HSE06+D3(BJ) gives Hf3TiS7Se [Cm] a calculated largest energy gap near the Fermi level of 1.225 eV and a calculated occupied-unoccupied gap of 1.225 eV. DD-r²SCANH gives wolframite-type InVO4 [P2/c] a calculated largest energy gap near the Fermi level of 3.425 eV and a calculated occupied-unoccupied gap of 3.425 eV. r2SCAN gives substitutional oxygen on the nitrogen site (next to 4 Al and 2 Ga) in Al5Ga2N7 [C2/m] (substituted fraction x = 1/21) a calculated largest energy gap near the Fermi level of 3.484 eV and a calculated occupied-unoccupied gap of 0.000 eV. PBE0-1/3 gives Zr9Si15Ge2C22 [P3] (close pair) (remark: doubtful) a calculated largest energy gap near the Fermi level of 1.355 eV, a calculated occupied-unoccupied gap of 1.355 eV and a net spin magnetic moment per cell of 0.000 μ_B. HSE06 gives a neutral vacancy on the chlorine sublattice in CuH3NCl [I213] (simulation box of 48 atoms) (remark: doubtful) a calculated largest energy gap near the Fermi level of 1.121 eV. PBEsol+D3 gives substitutional mercury on the cadmium site (site 2 of 3) in Cd3Mg3SSe5 [Cm] (substituted fraction x = 1/9) a calculated largest energy gap near the Fermi level of 1.426 eV and a calculated occupied-unoccupied gap of 1.426 eV. HSE06 predicts that Sn substituting for Nb in KNbO3 [Amm2] (1 in 8) has a calculated largest energy gap near the Fermi level of 3.370 eV, a calculated occupied-unoccupied gap of 0.000 eV and a highest spin magnetic moment among all atomic sites of 0.073 μ_B. HSE06 gives PdIrBaO6 [P312] a calculated largest energy gap near the Fermi level of 1.522 eV, a calculated occupied-unoccupied gap of 1.522 eV and a highest spin magnetic moment among all atomic sites of 1.535 μ_B. As measured, undoped SiO2 (amorphous, fused silica) has a band gap of 8.9 eV. B3PW91 predicts that substitutional iridium on the silicon site (site 2 of 2) in coesite (silica) [C2/c] (substituted fraction x = 1/8) has a calculated largest energy gap near the Fermi level of 2.588 eV, a calculated occupied-unoccupied gap of 2.588 eV, a net spin magnetic moment per cell of 1 μ_B and a highest spin magnetic moment among all atomic sites of 0.643 μ_B. DD-RSH-CAM predicts that Na3Ba3SbBi2 [P31m] has a calculated largest energy gap near the Fermi level of 1.167 eV and a calculated occupied-unoccupied gap of 1.167 eV. HSE06 gives substitutional bismuth on the lead site in PbClBr [Pnma] (substituted fraction x = 1/8) a calculated largest energy gap near the Fermi level of 2.202 eV, a calculated occupied-unoccupied gap of 1.569 eV, a net spin magnetic moment per cell of 1 μ_B and a highest spin magnetic moment among all atomic sites of 0.444 μ_B. PBEsol predicts that substitutional indium on the hafnium site in SnHfSrRaO6 [F-43m] (substituted fraction x = 1/4) (remark: doubtful: the cell isn't fully relaxed) has a calculated largest energy gap near the Fermi level of 3.171 eV and a calculated occupied-unoccupied gap of 0.000 eV. HSE06 predicts that Ni2Ac4Mg2O11N [Pm] (pair in the close arrangement) (remark: doubtful) has a calculated largest energy gap near the Fermi level of 1.453 eV. PBEsol predicts that substitutional bromine on the selenium site (site 4 of 6) in BiSb3Se6 [P21/m] (substituted fraction x = 1/24) has a calculated largest energy gap near the Fermi level of 0.294 eV and a calculated occupied-unoccupied gap of 0.000 eV. HSE06 gives S substituting for O (site 1 of 3) in ScAg3As2O8 [C2/m] (1 in 16) a calculated largest energy gap near the Fermi level of 2.162 eV and a calculated occupied-unoccupied gap of 2.162 eV. As measured, undoped InTe (I4/mcm) has a band gap of 0.22 eV (polycrystal, optical absorption). r²SCANh gives substitutional tin on the indium site (4-fold site) in tetragonal indium monotelluride [I4/mcm] (substituted fraction x = 1/16) (remark: doubtful) a calculated largest energy gap near the Fermi level of 0.269 eV, a calculated occupied-unoccupied gap of 0.269 eV and a net spin magnetic moment per cell of 1 μ_B. PBEsol predicts that a neutral Te-on-Pb antisite (site 2 of 2) in Pb2TeO5 [P-1] (32-atom cell) has a calculated largest energy gap near the Fermi level of 1.340 eV and a calculated occupied-unoccupied gap of 1.340 eV. MVS gives a neutral tellurium-on-selenium antisite (site 1 of 2) in MoW2Se2Te4 [P3m1] (simulation box of 36 atoms) a calculated largest energy gap near the Fermi level of 0.524 eV and a calculated occupied-unoccupied gap of 0.524 eV. HSE06+D3(BJ) gives substitutional bismuth on the cadmium site in CdPbI4 [C2/m] (substituted fraction x = 1/6) (remark: doubtful: a missing or small moment may come from starting with too little spin, or none) a calculated largest energy gap near the Fermi level of 2.369 eV and a calculated occupied-unoccupied gap of 0.000 eV. Experimentally, undoped KCuHfS3 (Cmcm) has a band gap of 1.7 eV (powder, diffuse reflectance). DD-RSH-CAM gives a neutral Cu-on-Hf antisite in KCuHfS3 [Cmcm] (36-atom cell) (remark: doubtful) a calculated largest energy gap near the Fermi level of 1.565 eV and a net spin magnetic moment per cell of 1 μ_B. mBEEF gives a neutral vacancy on the scandium sublattice (site 2 of 3) in In2Sc3YN6 [C2] (simulation box of 36 atoms) a calculated largest energy gap near the Fermi level of 1.451 eV and a calculated occupied-unoccupied gap of 0.000 eV. LDA predicts that SiC2N4 [Pn-3m] has a calculated largest energy gap near the Fermi level of 4.181 eV and a calculated occupied-unoccupied gap of 4.181 eV. When undoped MnC2N2S2 (C2/m) is measured, the band gap is 4.2 eV (powder, diffuse reflectance). DD-RSH-CAM gives a neutral nitrogen-on-carbon antisite in MnC2N2S2 [P-1] (simulation box of 28 atoms) a calculated largest energy gap near the Fermi level of 2.570 eV, a calculated occupied-unoccupied gap of 2.570 eV, a net spin magnetic moment per cell of 1 μ_B and a highest spin magnetic moment among all atomic sites of 4.626 μ_B. PBE0 gives delafossite copper indium oxide [R-3m] a calculated largest energy gap near the Fermi level of 2.544 eV and a calculated occupied-unoccupied gap of 2.544 eV.